[PBEsol] NiAgIn (space group P3m1), -1% uniaxial strain along [1-100]: average transverse strain = 0.442 %
[r2SCAN] omega-Zr (space group P6/mmm) (remark: without LO-TO splitting): highest Γ-point phonon frequency = 157 cm⁻¹
[PBE+D3(BJ)] CaAs2O6 (space group P-31m) (remark: doubtful): hole effective mass (harmonic mean over directions) = 3.463 m₀
[SevenNet-l3i5 (machine-learned potential)] C3Si5 (space group Pm): formation energy from the elements = 0.2 eV/atom
[PET-OMat-S (machine-learned potential)] thortveitite-type indium disilicate, ε_biax = +3% in the (100) plane: cell volume per atom = 13 Å³ per atom [experimental value: unstrained In2Si2O7 (C2/m): volume 11.89 Å³/atom (300 K, diffraction)]
[LDA] Hf3Nb2N5 (space group R-3m), at 3 GPa: density of states N(E) averaged over approximately E_F ± 0.2 eV = 0.323 states/eV per atom
[SevenNet-0 (machine-learned potential)] TaCuCo2 (space group P4/mmm) (remark: doubtful: it relaxed to a cell whose proportions differ from the given one's by over 8%): cell volume per atom = 12 Å³ per atom
[PBE+D3(BJ)] orthorhombic bismuth selenochloride (space group Pnma): theoretical density = 6.516 g/cm3, mean nearest-neighbor separation = 2.839 Å, cell parameter a = 7.050 Å, length of lattice vector b = 4.005 Å, c lattice constant = 11.67 Å, ⟨d⟩ from the Se site to its 3 NNs = 2.815 Å
[PBE+D3(BJ)] beta-silicon nitride, initial symmetry P63/m (remark: doubtful: it includes the strain energy of another functional's geometry): formation energy from the elements = -1.2 eV/atom [experimental value: formation enthalpy -828 kJ/mol (powder, 298.15 K, fluorine combustion calorimetry)]
[MACE-MPA-0 (machine-learned potential)] monoclinic In3N8Sc4Y (space group Pm): formation energy from the elements = -1.1 eV/atom
[PBE] cubic HfO6Pb2Zr (space group Fm-3m) (remark: doubtful): hole effective mass (harmonic mean over directions) = 1.677 m₀
[SevenNet-l3i5 (machine-learned potential)] monoclinic As2GeOSi (space group Cc): formation energy from the elements = -0.5 eV/atom
[PBE] Mg3HgS2Se2 (space group Pmm2): CBM effective mass = 0.20 m₀
[PBE+U] Cs2MnSe2O6 (space group R-3m): calculated lowest unoccupied minus highest occupied band energy on the Brillouin-zone sampling grid (can exceed the band gap, 0 if smaller than 0.1 eV) = 3.81 eV
[PBEsol] orthorhombic BaHfO6SrTi (space group Pmmm), +1.5% strain applied along the [001] axis (remark: doubtful: the result may have an error that comes from the set-up or the analysis): CBM effective mass = 0.63 m₀
[MACE-MPA-0 (machine-learned potential)] tetragonal CoCuNb2 (space group P4/mmm), -2% strain applied along the [110] axis: strain energy per atom = 1.455 meV atom⁻¹, uniaxial stress (tension positive) = -1.508 GPa
[rev-vdW-DF2] BaSnO2 (space group P4mm): calculated band gap = 0.8 eV
[PBEsol] tetragonal ordered Ga0.25Al0.75N (space group P-4m2): CBM effective mass = 0.37 m₀
[SevenNet-l3i5 (machine-learned potential)] Cs2HfS3 (space group P21/m), -0.75% uniaxial strain along [001]: strain energy per atom = 0.184 meV atom⁻¹, uniaxial stress (tension positive) = -0.258 GPa
[PBEsol] rhombohedral ordered OsGe0.25Si0.75 (space group R3), ε_biax = -1.5% in the (11-20) plane: strain energy per atom = 8.367 meV atom⁻¹, ⟨σ_∥⟩ (tension positive) = -6.528 GPa
[PBE] germanium(II) oxide, 2D sheet: ionization potential = 5.7 eV
[PBEsol] Br5CaClGe, 2D sheet: mean nearest-neighbor separation = 2.480 Å, geometric thickness (center to center of the outermost atoms) = 3.009 Å, cell parameter a = 6.785 Å, length of lattice vector b = 6.855 Å, ⟨d⟩ from the Ca site to its 6 NNs = 2.844 Å
[PBEsol] rhombohedral silver bismuth disulfide (space group R-3m), +1.2% strain applied along the [11-20] axis: wavenumber of the lowest-lying optical phonon at the Brillouin zone centre (negative if imaginary) = 67.72 cm⁻¹
[r2SCAN] HfTa3C4 (space group C2/m), +2% biaxial strain in the (100) plane: density of states N(E) averaged over approximately E_F ± 0.2 eV = 0.296 states/eV per atom, strain energy per atom = 17.63 meV atom⁻¹, ⟨σ_∥⟩ (tension positive) = 12.06 GPa